HSE06+D3 run on rocksalt ytterbium telluride finished: ν_TO(Γ) = 120 cm-1; vs experiment: zone-centre TO phonon 98 cm⁻¹ (IR)
MS2 run on LuCo3 (R-3m) finished: mean atomic volume = 13.6 Å3/atom
r²SCAN+rVV10 run on B2 cesium chloride finished: formation energy per atom = -2.34 eV per atom; vs experiment: formation enthalpy -433 kJ/mol (CsCl type, 298 K)
r²SCAN with its own U and V run on CdI2-type manganese(II) iodide, at the r2SCAN+U+rVV10 geometry finished: calculated bandgap = 3.40 eV; vs experiment: MnI2 (P-3m1): band gap 4.4 eV (film, 1 layer, scanning tunnelling microscopy and spectroscopy)
optB86b-vdW run on BaMnF4 (Cmc21) (remark: in its own antiferromagnetic order) finished: magnetization M = 0.00 μB/atom
r²SCANh run on PbCu2O2 (C2/c) finished: formation energy per atom = -0.81 eV per atom
GGA-PBE run on marcasite chromium diantimonide finished: mean atomic volume = 23.1 Å3/atom; vs experiment: volume 22.59 Å³/atom (diffraction)
r²SCAN run on Ba2GdInTe5 (Cmc2_1) finished: unit cell dimension a = 4.581 angstrom, unit-cell parameter b = 20.519 angstrom, c-axis lattice parameter = 14.320 angstrom; vs experiment: a = 4.501 Å (153 K, X-ray diffraction, on the paper's own axes)
HSE run on chalcopyrite cadmium tin phosphide (I-42d) finished: formation energy per atom = -0.17 eV per atom; vs experiment: formation enthalpy -89.8 kJ/mol
GGA-PBEsol run on TiNiSb (F-43m) finished: unit cell dimension a = 5.873 angstrom; vs experiment: a = 5.878 Å (diffraction)
r²SCAN+D4 run on Ba3Cr2O8 (R-3m) finished: spin moment of chromium = 0.74 μB
PBE0 run on L12 ScRh3 finished: mean atomic volume = 14.6 Å3/atom; vs experiment: volume 14.93 Å³/atom (diffraction)